Computed values

At the EAM (force field) level, Ni$_2$Ag$_3$Cu$_{11}$ (P3m1) shows a frequency of the lowest Γ-point optical mode (negative values denote imaginary frequencies) of 14.61 1/cm.
According to GGA-PBE, CsLaAl2Ge2 (Pmm2) (+2.4% biaxial strain in the (001) plane, other dimensions held) has a DOS within ~0.2 eV of E$_F$ of 0.593 states/eV per atom and an avg. in-plane stress (+ = tension) of 2.125 GPa.
At the GGA-PBE level, ZrRuPBr (Pmm2) shows a formation enthalpy of -0.68 eV atom⁻¹.
According to GGA-PBE, Zn$_6$S$_5$Te (Cm) (-1% [100] uniaxial strain) has a largest Zn–ligand distance in the first coordination shell of 2.599 angstrom and an average transverse strain of 0.277 %.
According to GGA-PBEsol, In$_2$RuFeO$_6$ (R3) (at the lattice parameters of Bi$_2$RuFeO$_6$) (remark: doubtful: the average over energy may be far from the value at the Fermi level itself, and can even change the other way) has a DOS within ~0.2 eV of E$_F$ of 0.654 states/eV per atom and a spin polarization P close to the Fermi level of 13.48 %.
According to GGA-PBEsol, Pb2TeS (P4/mmm) (on the lattice of In2TeS) has an average nearest-neighbor distance ⟨d$_{NN}$⟩ of 2.945 angstrom and an avg. NN distance at the Pb site (6 neighbors) of 2.954 angstrom.
At the DFT-LDA level, Sc4YInN6 (Pm) (remark: doubtful: it includes the strain energy of another functional's geometry) shows a formation enthalpy of -1.84 eV atom⁻¹.
According to HSE06@PBE, Ag3PS4 (Pmn21) (+3.6% biaxial strain in the (001) plane) has a theoretical minimum direct energy gap of 2.138 eV. When unstrained Ag3PS4 (Pmn21) is measured, the band gap is 2.43 eV (powder, diffuse reflectance).
According to r²SCAN, TaWCN (P31m) (at the lattice parameters of TaNbCN) has a theoretical VBM–CBM gap of 0.00 eV.
At the PET-MAD-S 1.6 (machine-learned potential) level, ordered InP$_{0.5}$As$_{0.25}$Sb$_{0.25}$ (R3m) (under biaxial strain of +0.8% in the (0001) plane) shows a total energy per atom referenced to zero strain of 1.234 meV/atom and an avg. in-plane stress (+ = tension) of 0.867 GPa.
According to Stillinger-Weber (force field), ordered Hg$_{0.25}$Zn$_{0.75}$S (P3m1) (under biaxial strain of +2% in the (10-10) plane) has a total energy per atom referenced to zero strain of 5.794 meV/atom and an avg. in-plane stress (+ = tension) of 2.135 GPa.
According to r2SCAN+rVV10, Ta2Mo2SeTe7 (Pm) (+1.5% biaxial strain in the (001) plane) has a V/N of 26.0 Å^3/atom.